Calculated properties

Compound, Space group, Case, expt., Functional, Remark, Result
MgCdZn5Te7, R3m, -, -, HSE06, -, calculated band gap 2.0 eV
AuSbO4, C2/c, -, -, PBEsol+D3(BJ), -, calculated smallest direct gap 2.039 eV
rhombohedral Al5N2P2Sb, R3m, +0.75% uniaxial strain parallel to [11-20], -, PET-OMat-S (machine-learned potential), without LO-TO splitting, highest zone-center phonon 695 cm⁻¹
tetragonal In2BP3, I-4m2, under biaxial strain of -2.4% in the (001) plane, -, PBEsol, -, volume 19 Å³ per atom
trigonal Ti2HfBa3O9, P-3m1, -, -, MACE-MPA-0 (machine-learned potential), -, shear modulus (Hill average) 98.89 GPa; Young's modulus (Hill average) 246.9 GPa; elastic constant C11 300.9 GPa; elastic constant C12 99.50 GPa; elastic constant C13 92.10 GPa; elastic constant C33 302.5 GPa
orthorhombic K3FrI4, Cmmm, -, -, HSE06, -, calculated smallest direct gap 4.669 eV
tetragonal ZnPd3Ag2, P4/mmm, -, -, SevenNet-0 (machine-learned potential), -, formation energy -0.3 eV per atom
BaGe2, R-3m, on the lattice of SrGe2, "unstrained BaGe2 (orthorhombic, Pnma): band gap = 1.0 eV", HSEsol, -, calculated band gap 0.0 eV
LiCdPO4, I-4, -, -, r²SCAN0, -, calculated smallest direct gap 6.838 eV
orthorhombic Hg2AgBS4, Pmn21, -, -, r2SCAN, -, electron effective mass 0.14 electron masses
orthorhombic barium tritelluride, Cmcm, -, -, PBEsol, -, formation energy -0.8 eV per atom
Ba4CaO5, I4/m, -, -, HSE06, doubtful, electron effective mass 0.54 electron masses
Ti3Ta2NbMo3Al3, Cmm2, -, -, r2SCAN, -, mean distance from Ta to its 14 nearest neighbours 2.962 Å
trigonal rubidium tellurite, P321, under biaxial strain of -0.75% in the (0001) plane, unstrained Rb2TeO3 (C2/m): volume = 22.73 Å³/atom (diffraction), HISS, -, volume 23 Å³ per atom
tetragonal W3Nb2Ta, P4/mmm, -, -, TPSS, -, density of states within about 0.2 eV of the Fermi level 0.705 states/eV per atom
hexagonal Ru2Ge, P-62m, -, -, rSCAN, -, density of states within about 0.2 eV of the Fermi level 0.770 states/eV per atom
tetragonal Cs2SeF4Cl2, I4/m, -, -, SG4, doubtful: it includes the strain energy of another functional's geometry, formation energy -1.9 eV per atom
Sr4CdHgP2As2, Pm, -, -, SCAN, doubtful: it includes the strain energy of another functional's geometry, formation energy -1.0 eV per atom
ZrPtS3Te, P3m1, -, -, PBEsol, doubtful: it includes the strain energy of another functional's geometry, formation energy -0.9 eV per atom
tetragonal Al5Co4Ru, P4/mmm, -, -, optB88-vdW, -, density of states within about 0.2 eV of the Fermi level 0.374 states/eV per atom
Ru2W3C2N3, P-6m2, -, -, r²SCAN+SOC, -, magnetic moment 0.2 μB per atom
rhombohedral TiZrZn2O6, R3, -, -, SevenNet-l3i5+D3(BJ) (machine-learned potential), -, shear modulus (Hill average) 62.78 GPa; Young's modulus (Hill average) 169.0 GPa; elastic constant C11 290.2 GPa; elastic constant C12 160.9 GPa; elastic constant C13 130.4 GPa; elastic constant C33 235.8 GPa
Cu2GeS3, Imm2, -, -, LDA, -, volume 17 Å³ per atom
trigonal Al2InSc3N6, P3m1, -, -, r2SCAN, -, lowest optical phonon at the zone centre (negative if imaginary) 94.45 cm⁻¹; mean lattice thermal conductivity at 300 K 7.760 W/(m K); lattice thermal conductivity across the c axis at 300 K 8.365 W/(m K); mean lattice thermal conductivity at 300 K with a single isotope of each element 7.766 W/(m K)